Simulation summary

r2SCAN+D3(BJ) predicts that trigonal InSbS3 [P3m1] has a volume of 23 Å³ per atom.

PET-OMat-S (machine-learned potential) predicts that trigonal MoSbF6 [P3] (remark: not the ground state) has a volume of 19 Å³ per atom.

LDA gives CdScPS [R3m] a volume of 24 Å³ per atom.

GFN1-xTB (tight binding) gives InGa4P4Sb [Cm] a volume of 24 Å³ per atom.

PET-MAD-S 1.6 (machine-learned potential) predicts that LaB4C4 [P-6m2] has a volume of 13 Å³ per atom.

AM05 gives cubic TiAg [Pm-3m] a volume of 17 Å³ per atom. When TiAg (P4/mmm) is measured, the volume is 17.17 Å³/atom (diffraction).

GGA-PBEsol gives CoPdNi [Imm2] (-0.8% biaxial strain in the (001) plane) a volume of 12 Å³ per atom.

MACE-MPA-0 (machine-learned potential) predicts that monoclinic Zr6C3N2 [C2/m] has a volume of 14 Å³ per atom.